Calculated properties

Task: estimate the r2SCANh result for Ti7HfPb24O40 (space group No. 1).
Answer: calculated band-gap energy (incl. SOC) 3.44 eV, mass density 7.77 g/cm^3 and decomposition energy (negative if stable) 48 meV per atom

Task: estimate the r²SCAN result for Ce3Pt4 (space group R-3).
Answer: volume 22 Å³ per atom

Q: What does r2SCAN+rVV10 give for As16S17 (space group No. 3)?
A: The Wulff area fraction of the main facet family is 21 %.

Task: estimate the HSE result for La2B4O9 (space group No. 2).
Answer: calculated Eg (direct) 6.93 eV and calculated band-gap energy (incl. SOC) 6.91 eV

Task: estimate the HSE result for L-SbOF (space group No. 62).
Answer: calculated Eg (direct) 4.33 eV and calculated band-gap energy (incl. SOC) 4.32 eV

Task: estimate the a search for surface states (r2SCAN) result for BeZnTe2 (space group No. 122) (remark: may differ on a face or cut of like energy).
Answer: calculated energy range of the band gap covered by surface states 0.14 eV, calculated intrusion of filled surface bands into the bulk gap 0.00 eV and calculated extent of unoccupied surface states into the band gap 0.14 eV

Q: What does HSE give for La7LuTa8O8N16 (space group Cm) (no spin)?
A: The formation energy from the elements is -2.0 eV/atom.

Q: What does an optimally tuned hybrid (PBE-based, with a spin-orbit correction) give for spinel Mg2GeO4?
A: The calculated band gap indirectness (E_dir − Eg) from the optimally tuned hybrid is 0.00 eV.

Task: estimate the r²SCAN result for a (100)-oriented Fe5Sr5O14 surface (space group No. 12).
Answer: surface formation energy 1.2 J/m2

Q: What does HSE give for UBi6O12 (space group No. 148)?
A: The electron Fermi-surface complexity factor calculated with the HSE06 hybrid functional is 0.5, the effective mass m* of electrons along the axis of smallest mass from the HSE06 hybrid functional is 23.41 mₑ, the HSE06 electron effective mass along the heaviest direction is 41.8 mₑ, the minimum vertical separation between the two lowest conduction bands near the CBM (HSE06) is 0.18 eV, the assured electron Fermi-surface complexity factor Nv*K* at the HSE06 level is 0.5 and the assured electron density-of-states effective mass (HSE06) is 10.61 mₑ.

Task: estimate the r²SCAN result for Fe5Si (space group No. 71).
Answer: mass density 7.45 g/cm^3, decomposition energy (negative if stable) 13 meV per atom, cohesive energy of the solid 4.81 eV/atom and electronic DOS g(EF) 0.76 per eV per atom

Q: What does r²SCAN give for a (11-1)-oriented Co13Fe2 surface (space group No. 12)?
A: The surface formation energy is 2.7 J/m2.

Q: What does r2SCAN+rVV10 give for C5H9O2N (space group P21/c)?
A: The volume is 8 Å³ per atom.
Experimentally, it has a volume of 7.98 Å³/atom (120 K, diffraction).

Task: estimate the an optimally tuned hybrid (PBE-based) result for PaSbO5 (space group C2/c).
Answer: short-range HFX fraction αSR (tuned) 25.5 % and spread of the Wannier function used for tuning 0.99 Å²

Task: estimate the r2SCAN+U+rVV10 result for LiFeCl4 (space group P21/c).
Answer: compression modulus 15 GPa

Q: What does HSE give for Cu2BaGeS4 (space group No. 152)?
A: The calculated Eg (direct) is 2.48 eV and the calculated band-gap energy (incl. SOC) is 2.41 eV.
Experimentally, Cu2BaGeS4 (P3121) has a band gap of 2.49 eV (UV-vis diffuse reflectance).

Q: What does r²SCAN give for Al16Ga7In8MnO48 (space group No. 5)?
A: The shear modulus is 64 GPa and the modulus of elasticity is 164 GPa.

Q: What does r²SCAN give for a (10-10)-oriented AlNb3 surface (space group No. 194)?
A: The E_vac − EF is 4.8 eV.

Task: estimate the GGA-PBEsol result for LiNbO3-type SnZnO3 (space group No. 161).
Answer: calculated energy band gap 1.2 eV
In the lab, it shows a band gap of 3.4 eV.

Task: estimate the r²SCAN result for interstitial He in WMo (space group Fd-3m).
Answer: Eb of one added He atom -5.76 eV, lattice volume expansion due to a single helium interstitial 6.3 Å^3 and net spin moment change of the simulation cell after inserting one helium atom 0.00 Bohr magnetons

Task: estimate the r²SCAN result for 2H-NiBaO3.
Answer: mass density 6.13 g/cm^3, decomposition energy (negative if stable) -106 meV per atom and cohesive energy of the solid 5.00 eV/atom

Q: What does HSE give for Zr3Bi4O12 (space group No. 37)?
A: The net magnetic moment μ is 0.0 μ_B/atom.

Q: What does rev-vdW-DF2 give for Nb2Se (space group No. 129)?
A: The mass density is 7.76 g/cm^3, the decomposition energy (negative if stable) is 8 meV per atom and the electronic DOS g(EF) is 0.65 per eV per atom.

Task: estimate the GGA-PBEsol result for In2GeSe (space group No. 122).
Answer: average surface energy γ_avg of the Wulff particle 0.50 J/m2, Wulff area fraction of the main facet family 40 %, particle flatness (Wulff model) 1, elongation of the equilibrium crystal habit 1.13, sphericity of the Wulff shape 0.95 and 5 nm particle formation energy -0.080 eV/atom